Calculated properties

CdHgZnTe3 (#44) by DFT (LDA) → mass density 6.756 g/cc, avg. NN distance rNN 2.701 Å, length of lattice vector a 4.447 Å, b lattice parameter 4.455 Å, unit-cell edge length c 18.89 Å, average distance from the Te site to its 4 nearest neighbors 2.728 Å
HfTe2 (#164) by PBE+D3(BJ) → mass density 8.408 g/cc, avg. NN distance rNN 2.870 Å, length of lattice vector a 3.883 Å, unit-cell edge length c 6.561 Å, average distance from the Hf site to its 6 nearest neighbors 2.870 Å; vs observed: a = 3.949, c = 6.651 Å (octahedral coordination)
Au3Se2 (P-421m) by DFT (r2SCAN) → mass density 11.05 g/cc, avg. NN distance rNN 2.591 Å, length of lattice vector a 6.824 Å, unit-cell edge length c 4.832 Å, avg. 1NN shell distance (Au site) 2.782 Å
Sn2GeC (#8) by DFT (PBEsol) → mass density 7.155 g/cc, length of lattice vector a 5.596 Å, average distance from the C site to its 5 nearest neighbors 2.383 Å
SiGe (P3m1) by DFT (PBEsol) → mass density 3.902 g/cc, avg. NN distance rNN 2.404 Å, length of lattice vector a 3.923 Å, unit-cell edge length c 16.08 Å, average distance from the Ge site to its 4 nearest neighbors 2.405 Å
In2AlN3 (#156) by DFT (PBEsol) → mass density 5.997 g/cc, avg. NN distance rNN 2.026 Å, length of lattice vector a 3.393 Å, unit-cell edge length c 16.59 Å, average distance from the In site to its 4 nearest neighbors 2.125 Å
Hf2I3Br3 (Pm) by PBE+D3(BJ) → mass density 6.094 g/cc, avg. NN distance rNN 2.749 Å, length of lattice vector a 6.828 Å, b lattice parameter 6.226 Å, unit-cell edge length c 7.086 Å, conventional unit-cell parameter β 117.9 °
Ti2Si3C5 (#156) by DFT (r2SCAN) → mass density 3.490 g/cc, avg. NN distance rNN 1.922 Å, length of lattice vector a 3.176 Å, unit-cell edge length c 13.07 Å, average distance from the Ti site to its 4 nearest neighbors 2.001 Å
HfMoZrWO8 (#3) by DFT (PBEsol) → mass density 7.043 g/cc, avg. NN distance rNN 2.000 Å, length of lattice vector a 5.659 Å, b lattice parameter 5.657 Å, unit-cell edge length c 5.707 Å, conventional unit-cell parameter β 119.0 °
NbN (#186) by DFT (PBEsol) → mass density 6.902 g/cc, avg. NN distance rNN 1.970 Å, length of lattice vector a 3.155 Å, unit-cell edge length c 5.969 Å, shortest Nb–X distance (X any atom) 1.970 Å; vs observed: NbN (δ, cubic, Fm-3m): density 8.3 g/cm³
CaCdCo5Zn5 (#156) by DFT (PBEsol) → mass density 7.490 g/cc, avg. NN distance rNN 2.516 Å, length of lattice vector a 4.909 Å, unit-cell edge length c 8.224 Å, avg. 1NN shell distance (Co site) 2.468 Å
CaB2I8 (#164) by PBE+D3(BJ) → mass density 3.913 g/cc, avg. NN distance rNN 2.320 Å, length of lattice vector a 7.695 Å, unit-cell edge length c 8.912 Å, average distance from the Ca site to its 6 nearest neighbors 3.131 Å
RuCuAl4 (#123) by DFT (PBEsol) → mass density 4.605 g/cc, avg. NN distance rNN 2.518 Å, length of lattice vector a 4.270 Å, unit-cell edge length c 5.390 Å, average distance from the Ru site to its 10 nearest neighbors 2.551 Å
TiHf2O6 (#21) by DFT (PBEsol) → mass density 4.073 g/cc, avg. NN distance rNN 1.864 Å, length of lattice vector a 6.059 Å, b lattice parameter 10.25 Å, unit-cell edge length c 6.577 Å, average distance from the Hf site to its 4 nearest neighbors 1.935 Å
FeIr2Ni (#123) by DFT (PBE) (remark: not the ground state) → mass density 16.11 g/cc, avg. NN distance rNN 2.601 Å, length of lattice vector a 2.676 Å, unit-cell edge length c 7.181 Å, average distance from the Ir site to its 12 nearest neighbors 2.631 Å
CdHg3Te4 (#115) by DFT (PBEsol) → mass density 7.356 g/cc, avg. NN distance rNN 2.819 Å, length of lattice vector a 4.621 Å, unit-cell edge length c 12.94 Å, average distance from the Hg site to its 4 nearest neighbors 2.823 Å
Be2Cd2SeTe3 (#160) by DFT (PBE) → mass density 5.301 g/cc, avg. NN distance rNN 2.481 Å, length of lattice vector a 4.249 Å, unit-cell edge length c 42.35 Å, average distance from the Be site to its 4 nearest neighbors 2.502 Å
RhNi2Ag (#156) by DFT (PBEsol) → mass density 10.47 g/cc, avg. NN distance rNN 2.509 Å, length of lattice vector a 2.651 Å, unit-cell edge length c 8.545 Å, average distance from the Ni site to its 12 nearest neighbors 2.586 Å
MgV2O6 (#12) by DFT (PBEsol) → mass density 3.118 g/cc, avg. NN distance rNN 1.737 Å, length of lattice vector a 9.867 Å, b lattice parameter 3.462 Å, unit-cell edge length c 7.000 Å, conventional unit-cell parameter β 98.13 °; vs observed: a = 9.28, b = 3.501, c = 6.731 Å (powder, X-ray diffraction, on the paper's own axes)
VSeTe (#160) by PBE+D3(BJ) → mass density 6.638 g/cc, avg. NN distance rNN 2.547 Å, length of lattice vector a 3.420 Å, unit-cell edge length c 19.08 Å, average distance from the V site to its 6 nearest neighbors 2.583 Å
Ge3Sn (#115) by DFT (PBEsol) → mass density 5.423 g/cc, avg. NN distance rNN 2.543 Å, length of lattice vector a 4.181 Å, unit-cell edge length c 11.79 Å, average distance from the Sn site to its 4 nearest neighbors 2.618 Å
orthorhombic NiGe by DFT (PBEsol) → mass density 8.320 g/cc, avg. NN distance rNN 2.323 Å, length of lattice vector a 5.323 Å, b lattice parameter 3.429 Å, unit-cell edge length c 5.745 Å, average distance from the Ge site to its 8 nearest neighbors 2.510 Å; vs observed: a = 5.4, b = 3.45, c = 5.85 Å (powder, X-ray diffraction, on the paper's own axes)
AlLuO3 (P3m1) by DFT (PBEsol) → mass density 7.277 g/cc, avg. NN distance rNN 1.932 Å, length of lattice vector a 3.240 Å; vs observed: AlLuO3 (perovskite, Pnma): density 8.34 g/cm³ (single crystal)
cubic PbTiO3 (Pm-3m) by DFT (PBE) → mass density 8.050 g/cc, avg. NN distance rNN 2.149 Å, length of lattice vector a 3.969 Å, average distance from the Ti site to its 6 nearest neighbors 1.984 Å; vs observed: a = 3.96 Å (cubic perovskite); PbTiO3 (tetragonal, P4mm): density 7.95 g/cm³ (single crystal, 293 K)
Al2O3 (#43) by DFT (PBE) → mass density 3.934 g/cc, avg. NN distance rNN 1.823 Å, length of lattice vector a 9.097 Å, b lattice parameter 13.72 Å, unit-cell edge length c 2.757 Å, average distance from the Al site to its 4 nearest neighbors 1.917 Å; vs observed: Al2O3 (phase not stated): density 3.97 g/cm³ (298 K, fiber)
Bi2TiAlO6 (Amm2) by DFT (PBEsol) → mass density 8.262 g/cc, avg. NN distance rNN 1.958 Å, length of lattice vector a 7.731 Å, b lattice parameter 5.479 Å, unit-cell edge length c 5.587 Å, average distance from the Ti site to its 4 nearest neighbors 1.953 Å
Ga3Al3As5Bi (#156) by DFT (PBE) → mass density 4.807 g/cc, avg. NN distance rNN 2.507 Å, length of lattice vector a 4.137 Å, unit-cell edge length c 20.36 Å, average distance from the Bi site to its 4 nearest neighbors 2.687 Å
SiIn (#119) by DFT (PBE) → mass density 5.522 g/cc, avg. NN distance rNN 2.788 Å, length of lattice vector a 5.374 Å, unit-cell edge length c 2.976 Å, average distance from the In site to its 6 nearest neighbors 2.851 Å
LuPb2TaO6 (R3) by DFT (PBE) → mass density 9.151 g/cc, avg. NN distance rNN 2.119 Å, length of lattice vector a 5.982 Å, unit-cell edge length c 15.22 Å, average distance from the Lu site to its 6 nearest neighbors 2.264 Å
A15 Nb3Ga (Pm-3n) by DFT (PBE) → mass density 8.326 g/cc, avg. NN distance rNN 2.666 Å, length of lattice vector a 5.180 Å, average distance from the Nb site to its 14 nearest neighbors 3.010 Å; vs observed: a = 5.17 Å (annealed)
K2MnF4 (#139) by DFT (PBE) → mass density 2.909 g/cc, avg. NN distance rNN 2.258 Å, length of lattice vector a 4.226 Å, unit-cell edge length c 13.36 Å, average distance from the Mn site to its 6 nearest neighbors 2.115 Å; vs observed: density 3 g/cm³ (K2NiF4 type, pycnometry), a = 4.171, c = 13.259 Å (tetragonal)
TiN by DFT (PBEsol) → mass density 5.507 g/cc, avg. NN distance rNN 2.105 Å, length of lattice vector a 4.210 Å, average distance from the Ti site to its 6 nearest neighbors 2.105 Å; vs observed: density 5.4 g/cm³ (cubic (fcc)), a = 4.24 Å (fcc, bulk)